Simulation summary

formula  space group  case  measured  functional  remark  bulk elastic modulus [GPa]
scandium gallium aluminum oxide (ScGaAl2O6)  No. 146  -  -  GGA-PBE  -  198
TaSbO5  No. 6  -  -  MACE-MPA-0+D3(BJ) (machine-learned potential)  doubtful  189
Pb2GeSe3  No. 164  -  -  PET-OMAD-S (machine-learned potential)  -  52
HfTa2TiO8  Cmmm  -  -  SevenNet-l3i5 (machine-learned potential)  -  200
InAlAsBi  No. 25  -  -  PET-MAD-S 1.6 (machine-learned potential)  -  50
Al5P3As2  R3m  -  -  PET-OMat-S (machine-learned potential)  -  75
CdMnSe2  Cm  -  -  PET-OMat-S (machine-learned potential)  -  46
ordered NiGe0.25Si0.75  No. 6  -  -  MACE-MPA-0 (machine-learned potential)  -  157
SnSi2Ge3  No. 156  -  -  GFN1-xTB (tight binding)  -  69
full-Heusler Co2ZrGa  No. 225  -  -  MACE-MPA-0 (machine-learned potential)  -  176
CoNi2Cu intermetallic  No. 156  -  -  MACE-MPA-0 (machine-learned potential)  -  178
In4Se3S  P3m1  -  -  PBE+D3(BJ)  -  28
ZnSiO3  R32  -  ZnSiO3 (ilmenite): bulk modulus 216 GPa (K' assumed 4, static compression XRD)  SevenNet-0 (machine-learned potential)  -  193
anatase TiO2  I41/amd  -  bulk modulus 179 GPa (anatase, isothermal, high-pressure compression)  PET-OMAD-S (machine-learned potential)  -  191
lithium silver iodide (LiAg3I4)  No. 12  -  -  GFN1-xTB (tight binding)  -  51
wurtzite GaAs  P63mc  on the lattice of AlAs  unstrained GaAs (zincblende, F-43m): bulk modulus 78.9 GPa (low-temperature limit)  MACE-MPA-0 (machine-learned potential)  -  70
β-silicon nitride  -  P63 starting geometry  bulk modulus 234 GPa (β)  MACE-MPA-0 (machine-learned potential)  -  239
Y2Sc3GaN6  C2/m  -  -  GGA-PBE  -  177
zinc-blende ZnSe  No. 216  -  bulk modulus 62.4 GPa (zincblende)  PBEsol+U  -  66
indium gallium aluminum phosphide (InGaAlP3)  No. 156  -  -  GGA-PBEsol  -  78
AgBr  F-43m  -  AgBr (rock salt, Fm-3m): bulk modulus 40.5 GPa (single crystal, 300 K, adiabatic, from single-crystal elastic constants, ultrasonic pulse)  PBE+D3(BJ)  -  32
TiSn3S6Se2  No. 8  -  -  MACE-MPA-0 (machine-learned potential)  -  37
stishovite (silicon dioxide)  No. 136  -  bulk modulus 309.9 GPa (rutile-type (stishovite), 300 K, X-ray diffraction in diamond anvil cell)  rigid-ion Morse (force field)  -  297
Fe2Pt3Ni3 intermetallic  No. 99  -  -  EAM (force field)  -  187